Computed values

Within DFT (PBEsol), the As_S defect (site 2 of 3) in monoclinic Mg2Cd3S3Te2 (space group Cm, no. 8) (substituted fraction x = 1/9) is found to have an energy of substitution of 1.89 eV.

Within DFT (r2SCAN), orthorhombic Mg2In6Ga (space group Immm, no. 71) is found to have a DOS near E_F (about ±0.4 eV) of 0.392 states/eV per atom.

The (11-20) surface of rhombohedral Y3C (space group R-3m, no. 166) (film thickness 3.5 Å) was studied in rMS-RPBEl, where its DOS near E_F (about ±0.2 eV) equals 0.879 states/eV per atom.

The (010) surface of monoclinic AgTl2CrCl6 (space group C2/m, no. 12) (film thickness 10.3 Å) was studied in DFT (PBEsol), where its net magnetization equals 0.30 μ_B/atom.

Within WC, the (010) surface of monoclinic Ba2HgO2Br2 (space group C2/m, no. 12) (film thickness 10.6 Å) is found to have a valence band maximum below the vacuum level of 5.06 eV.

Within rVV10, WMo2ReSe8 (space group Pm) is found to have a wavenumber of the lowest-lying optical phonon at the Brillouin zone centre (negative if imaginary) of 38.84 cm⁻¹.

Within DFT (r2SCAN), the neutral v_Si defect (site 1 of 4) in trigonal PbSi2C3 (space group P3m1, no. 156) (relative to the pure elements, supercell of 36 atoms) is found to have an energy of formation of 2.89 eV.

The (11-20) surface of hexagonal CaPtP (space group P-6m2, no. 187) (film thickness 10.0 Å) was studied in DFT (r2SCAN), where its average nearest-neighbor distance equals 2.537 angstrom, its slab thickness between the outermost nuclei equals 8.486 angstrom and its minimum nearest-neighbour distance equals 2.279 angstrom.

Within DFT (PBEsol), Cr2AlB2 MAB phase is found to have a unit cell dimension a of 2.905 angstrom, a unit-cell parameter b of 10.99 angstrom, a c-axis lattice parameter of 2.905 angstrom, a density ρ of 5.464 g cm⁻³, an average nearest-neighbor distance of 2.012 angstrom and a minimum nearest-neighbour distance of 1.751 angstrom. As measured, it has a = 2.939, b = 11.06, c = 2.971 Å (powder X-ray diffraction, on the paper's own axes).

Within hybrid DFT (HSE06), the Ru_Cd defect in chalcopyrite CdSnAs2 (substituted fraction x = 1/8) is found to have a computed largest energy gap near the Fermi level of 0.276 eV and a computed highest occupied to lowest unoccupied eigenvalue gap of 0.000 eV. Experimentally, undoped CdSnAs2 (chalcopyrite, I-42d) has a band gap of 0.26 eV (298 K).

Within PET-MAD-S 1.6+D3(BJ) (machine-learned potential), the Pb_Sn defect in tetragonal Mg3SnSe4 (space group I-42m, no. 121) (substituted fraction x = 1/5) is found to have an energy of substitution of -0.65 eV.

orthorhombic Cs4CuAgNb2S8 (space group F222, no. 22) was studied in BEEF-vdW (remark: doubtful: it includes the strain energy of another functional's geometry), where its ΔH_mix relative to Cs2AgNbS4 (Fddd) and Cs2CuNbS4 (Fddd) equals 6.328 meV per atom.

Within DFT (PBEsol), the (100) surface of tetragonal La2SbTe3 (space group P4/nmm, no. 129) (film thickness 4.4 Å) is found to have a γ_surf of 0.63 J/m2.

Within DFT (r2SCAN), rhombohedral BaPdAg2 (space group R-3m, no. 166) is found to have a cell volume per atom of 26.0 Å³/atom.

Within DFT (PBEsol), Se substituting for Te (6-fold site) in Sn2Sb2STe4 (space group P-3m1) (1 in 16) is found to have a computed highest occupied to lowest unoccupied eigenvalue gap of 0.113 eV.

Within DFT (r2SCAN), the I_Te defect in stannite-type Cu2HgSnTe4 (substituted fraction x = 1/16) is found to have a computed highest occupied to lowest unoccupied eigenvalue gap of 0.000 eV.

Within DFT (PBEsol), the neutral Y_i defect in monoclinic YPd3Au4 (space group C2/m, no. 12) (32-atom simulation cell) (remark: doubtful: a label or description may not fit the structure that was computed) is found to have a DOS near E_F (about ±0.4 eV) of 0.398 states/eV per atom.

The (010) surface of CaPtGa2 (space group Cmcm) (5.0 Å film) was studied in DFT (r2SCAN), where its workfunction equals 2.90 eV.

Sc substituting for Ir in IrGe4 (space group P3121) (11.1% Sc) was studied in DFT (r2SCAN), where its DOS near E_F (about ±0.4 eV) equals 0.259 states/eV per atom.

The (11-20) surface of LaNiO6I (space group P312) (5.2 Å film) was studied in r2SCAN+rVV10, where its net magnetization equals 0.22 μ_B/atom.

Within DFT (r2SCAN), Ga3B2P3Sb2 (space group R3m) is found to have a DOS near E_F (about ±0.2 eV) of 0.101 states/eV per atom.

The Cu_Zn defect in orthorhombic Mg2SnZnO4 (space group Pmm2, no. 25) (substituted fraction x = 1/4) was studied in r2SCAN+D3(BJ), where its energy of substitution equals 1.94 eV.

Within hybrid DFT (HSE06), a neutral Ba interstitial in Ba3Ti2PbO9 (space group P-3m1) (30-atom cell) is found to have a computed largest energy gap near the Fermi level of 2.744 eV and a computed highest occupied to lowest unoccupied eigenvalue gap of 2.744 eV.

A film, in (100) orientation, of BaIn3Bi (thickness ~7 Å, Al replacing the outermost In atoms) was studied in SOGGA (remark: doubtful), where its DOS near E_F (about ±0.2 eV) equals 0.728 states/eV per atom.